Computed values

Experiment gives BiFeO3 (R3c) a volume of 12.36 Å³/atom (296 K, diffraction).
Task: estimate the PBEsol result for bismuth ferrite [R3m].
Answer: volume 11.7 Å³ per atom

Q: What does MACE-MPA-0 (machine-learned potential) give for Ti2WPdSi4 (titanium tungsten palladium silicide) [Pm] (remark: doubtful: it relaxed to a cell whose proportions differ from the given one's by over 8%; without LO-TO splitting)?
A: The highest phonon wavenumber at q = 0 (without LO–TO splitting) is 401 cm-1.

Q: What does PBEsol give for ordered Sn0.25Ge0.5Si0.25O2 [C2] (-3% biaxial strain parallel to (100))?
A: The a-axis lattice constant is 7.164 Å, the b-axis lattice constant is 6.803 Å, the c-axis length is 7.198 Å, the density is 3.977 g/cm^3, the average nearest-neighbor distance is 1.719 Å and the minimum distance from Ge to its nearest neighbors is 1.744 Å.

Experimentally, VSrO3 (cubic perovskite, Pm-3m) has a = 3.842 Å (powder X-ray diffraction).
Q: What does PBE give for cubic VSrO3 (FM ordering)?
A: The a-axis lattice constant is 3.865 Å, the density is 5.366 g/cm^3 and the average nearest-neighbor distance is 2.093 Å.

In the lab, GaN (zincblende, F-43m) at ambient pressure shows a band gap of 3.28 eV.
Q: What does GW (G0W0 from PBE) give for cubic gallium nitride (pressure: 2 GPa)?
A: The calculated Eg is 2.83 eV.

Q: What does PBEsol give for HfZr2CN2 [P3m1]?
A: The calculated Eg is 0.00 eV.

Q: What does PET-OMAD-S (machine-learned potential) give for Sr2MgTeO6 [P4/mmm] (P4/mmm chemical order, 67% hetero-pairs)?
A: The configurational energy (Fm-3m ordering taken as zero) is 130.9 meV/atom.

Task: estimate the r2SCAN result for HfTi2TaSi4 [Pmmm].
Answer: volume 15.6 Å³ per atom

In the lab, ZnF2 (rutile, P42/mnm) shows a refractive index of 1.497 (single crystal).
Q: What does PBE give for alpha-PbO2-type zinc fluoride?
A: The lowest q = 0 optical phonon frequency ν_opt (minus sign if imaginary) is 110.3 cm-1, the one-third of the trace of the high-frequency dielectric tensor is 2.559 and the long-wavelength index of refraction (isotropic average) is 1.600.

Task: estimate the MACE-MPA-0 (machine-learned potential) result for Li2CdMn3O8 (lithium cadmium manganese oxide) [R-3m] ((11-20)-plane biaxial strain: +3%, cell clamped out of plane).
Answer: ΔE vs. the undeformed cell 13.64 meV/atom and mean in-plane stress (negative in compression) 5.763 GPa

Q: What does PBE+D3 give for Na2ZnSiO4 [C2221]?
A: The conduction-band effective mass is 0.41 m_e.

Experimentally, AlSb (F-43m) has a band gap of 1.6 eV (zincblende, 0 K).
Q: What does LDA give for cubic aluminum antimonide?
A: The calculated Eg is 1.21 eV.